* wurtzite zinc sulfide in P6_3mc: AM05 cell volume per atom 19 Å³ per atom; vs experiment: volume 19.81 Å³/atom (diffraction)
* anatase (titanium dioxide), at 2.5 GPa: GFN1-xTB (tight binding) cell volume per atom 10 Å³ per atom; vs experiment: TiO2 (I41/amd) at ambient pressure: volume 11.36 Å³/atom (diffraction)
* antifluorite Li2Se in Fm-3m, +0.5% biaxial strain in the (001) plane: DFT-PBEsol cell volume per atom 18 Å³ per atom; vs experiment: unstrained Li2Se (Fm-3m): volume 18.05 Å³/atom (diffraction)
* GaBPSb in P3m1, -3% uniaxial strain along [0001]: DFT-PBEsol cell volume per atom 19 Å³ per atom
* Sr2PdSe3 in Immm: DFT-r2SCAN cell volume per atom 27 Å³ per atom
* ordered Al0.5Ga0.5N in R-3m: DFT (LDA) cell volume per atom 9 Å³ per atom
* antiperovskite Ti3AlC: SevenNet-l3i5 (machine-learned potential) cell volume per atom 15 Å³ per atom
* zinc-blende AlAs in F-43m, +2.25% uniaxial strain along [111]: DFT-PBEsol cell volume per atom 23 Å³ per atom; vs experiment: unstrained AlAs (F-43m): volume 22.67 Å³/atom (diffraction)
* zinc-blende aluminum phosphide in F-43m: PET-MAD-S 1.6+D3(BJ) (machine-learned potential) cell volume per atom 20 Å³ per atom
* HgF2 in Fm-3m: DFT-PBE cell volume per atom 15 Å³ per atom; vs experiment: volume 14.17 Å³/atom (diffraction)
* Li2CuP in P6_3/mmc: PET-OMAD-S (machine-learned potential) cell volume per atom 13 Å³ per atom; vs experiment: volume 13.67 Å³/atom (150 K, diffraction)
* rock-salt LiBr in Fm-3m: LAK cell volume per atom 21 Å³ per atom; vs experiment: volume 20.81 Å³/atom (diffraction)
* C15 CaNi2 in Fd-3m: DFT-PBE cell volume per atom 16 Å³ per atom
* BaMg2Sb2 in P-3m1: LAK cell volume per atom 34 Å³ per atom; vs experiment: volume 31.92 Å³/atom (diffraction)
* rock-salt calcium selenide: revPBE+D3(BJ) cell volume per atom 25 Å³ per atom
* NaInS2 in R-3m: DFT (LDA) cell volume per atom 20 Å³ per atom; vs experiment: volume 20.76 Å³/atom (diffraction)
* diamond cubic Si in Fd-3m, at 6 GPa: spline MEAM (force field) cell volume per atom 19 Å³ per atom; vs experiment: Si (Fd-3m) at ambient pressure: volume 20.02 Å³/atom (298 K, diffraction)
* bcc sodium, -0.5% biaxial strain in the (110) plane: rVV10 cell volume per atom 35 Å³ per atom; vs experiment: unstrained Na (Im-3m): volume 37.98 Å³/atom (78 K, diffraction)
* C15 ScAl2: DFT-PBEsol cell volume per atom 18 Å³ per atom
* HfZr2N3 in I4/mmm: DFT (LDA) cell volume per atom 11 Å³ per atom
* defect chalcopyrite HgAl2Se4: DFT (LDA) cell volume per atom 24 Å³ per atom; vs experiment: volume 24.99 Å³/atom (diffraction)
* half-Heusler LiCdN in F-43m: r2SCAN+D3(BJ) cell volume per atom 12 Å³ per atom
* BaCu2S2 in I4/mmm, +3% biaxial strain in the (001) plane: PET-OMat-S+D3(BJ) (machine-learned potential) cell volume per atom 19 Å³ per atom; vs experiment: unstrained BaCu2S2 (Pnma): volume 19.67 Å³/atom (diffraction)
* ordered Sc0.5Al0.5N in R3m: r2SCAN+rVV10 cell volume per atom 12 Å³ per atom